Experimentally, Ni (Fm-3m) has a volume of 10.94 Å³/atom (diffraction). We ran r²SCAN+rVV10 on nickel (Im-3m, #229) and found that its volume per atom is 10.5 Å³/atom.

When a freestanding sheet of vanadium(III) bromide (under an in-plane biaxial strain of +1.5%) is calculated with PBE, the largest on-site spin moment is 1.840 μB.

We ran LDA on HfNb2N3 (P-3m1) (remark: doubtful: it includes the strain energy of another functional's geometry) and found that its formation energy per atom is -1.69 eV/atom.

In the lab, TiO2 (Pbca) shows a formation enthalpy of -941.8 kJ/mol (brookite, 298 K). When brookite titanium dioxide is calculated with r2SCAN (remark: doubtful: it includes the strain energy of another functional's geometry), the formation energy per atom is -3.36 eV/atom.

We ran PBE on VF2 (P42/mnm) and found that its lowest ω_opt(Γ) (< 0 if imaginary) is 66.08 1/cm.

When La₃Si₂ (P4/mbm, #127) (-0.8% equibiaxial strain in (001)) is calculated with r2SCAN, the density of electronic states g(E) within roughly 0.2 eV on either side of the Fermi level is 1.001 states/eV per atom, the energy difference ΔE with respect to the unstrained lattice is 1.547 meV atom⁻¹ and the average in-plane normal stress (+ tensile, − compressive) is -1.060 GPa.

We ran PBE+D3(BJ) on K2ZnSiH8 (P3m1) and found that its volume per atom is 17.2 Å³/atom.

When TaBiCs₄F₁₂ (P-3m1, #164) is calculated with PBE, the a is 6.730 Å, the c is 11.04 Å, the density is 4.407 g/cm^3 and the mean NN distance is 2.301 Å.

We ran PBEsol on Ir₃Pt₅Si₈ (Pm, #6) (under 4.5 GPa) and found that its density of electronic states g(E) within roughly 0.4 eV on either side of the Fermi level is 0.186 states/eV per atom.

When PbCdZnO₃ (P4mm, #99) is calculated with r²SCAN+rVV10, the density is 7.594 g/cm^3, the mean NN distance is 2.153 Å, the a is 4.047 Å, the c is 11.56 Å and the mean distance between the lead site and the 4 closest atoms is 2.346 Å.

We ran GW (G0W0@PBE) on GaScYN₃ (P3m1, #156) and found that its calculated band gap is 1.53 eV.

We ran PBE on NbTaY₂O₈ (Immm, #71) (under 10 GPa) and found that its a is 6.412 Å, its unit-cell parameter b is 6.843 Å, its c is 7.000 Å, its density is 6.268 g/cm^3, its mean NN distance is 2.007 Å and its shortest Ta nearest-neighbour distance is 1.939 Å.

We ran PBE+D3(BJ) on Hf₄SSe₅Te₂ (Pm, #6) and found that its formation energy per atom is -1.08 eV/atom.

We ran PBE on PbMo₆Se₄S₄ (P-1, #2) (+1% equibiaxial strain in (001)) and found that its volume per atom is 20.8 Å³/atom.

We ran PET-OMat-S (machine-learned potential) on hexagonal lanthanum oxysulfide and found that its lowest ω_opt(Γ) (< 0 if imaginary) is 98.41 1/cm.

When Al₂YLaO₆ (R32, #155) is calculated with HSE06@PBE, the calculated band gap is 6.68 eV.

We ran EAM (force field) on L12 PtPd₃ and found that its incompressibility is 240 GPa.

We ran r2SCAN on TaTi2W4Al (P4/mmm) and found that its density of electronic states g(E) within roughly 0.2 eV on either side of the Fermi level is 1.101 states/eV per atom.

We ran r2SCAN on Pd6GeSi2 (P-6) (remark: doubtful: it includes the strain energy of another functional's geometry) and found that its formation energy per atom is -0.65 eV/atom.

When RuNi3GeSi3 (R3) is calculated with MACE-MPA-0 (machine-learned potential), the volume per atom is 12.1 Å³/atom.

When AsSb₃SeTe₅ (Cm, #8) is calculated with PBE+D3(BJ), the a is 14.92 Å, the unit-cell parameter b is 4.117 Å, the c is 9.481 Å, the density is 6.613 g/cm^3, the mean NN distance is 2.797 Å and the angle between the a and c axes of the conventional cell is 93.80 °.

We ran PET-OMAD-S (machine-learned potential) on cobalt pentlandite (Co₉S₈) ((001) biaxial strain, ε∥ = +2%, ε⊥ = 0) and found that its energy difference ΔE with respect to the unstrained lattice is 10.65 meV atom⁻¹ and its average in-plane normal stress (+ tensile, − compressive) is 6.159 GPa.

When Co₆TiMgC₂ (P4/mmm, #123) (ε = +2% along [100], all other strain components zero) is calculated with PBEsol (remark: doubtful: the average over energy may be far from the value at the Fermi level itself, and can even change the other way), the density of electronic states g(E) within roughly 0.2 eV on either side of the Fermi level is 0.460 states/eV per atom.

We ran PBEsol on InScYN₃ (P3m1, #156) (-1.6% equibiaxial strain in (10-10)) (remark: without LO-TO splitting) and found that its highest Γ-point phonon frequency is 602 1/cm.

When PbTiO3 (R3m) (-2% uniaxial strain along [0001]) is calculated with GW (G0W0@PBE), the calculated band gap is 3.51 eV.

When VTaSc₂O₈ (I-4, #82) is calculated with r²SCAN+rVV10, the electron effective mass m* is 3.42 m₀.

When RuTiCa₂O₆ (Pmm2, #25) is calculated with PBEsol, the volume per atom is 11.5 Å³/atom.

When CuIn2 (Cmmm) is calculated with PET-MAD-S 1.6 (machine-learned potential), the volume per atom is 20.7 Å³/atom.

When FeSr₂H₆ (Fm-3m, #225) is calculated with PBE, the volume per atom is 11.5 Å³/atom.

We ran vdW-DF-cx on Zr₃HfSi₈ (C222, #21) (remark: doubtful: it includes the strain energy of another functional's geometry) and found that its formation energy per atom is -0.62 eV/atom.

When NbOCl3 (P42/mnm) (at 3 GPa) is calculated with rSCAN, the electron effective mass m* is 1.00 m₀.

When a sheet of HgSbSeS2 (+1.6% biaxial strain in its plane) is calculated with HSE06@PBE, the VBM depth below vacuum is 6.50 eV.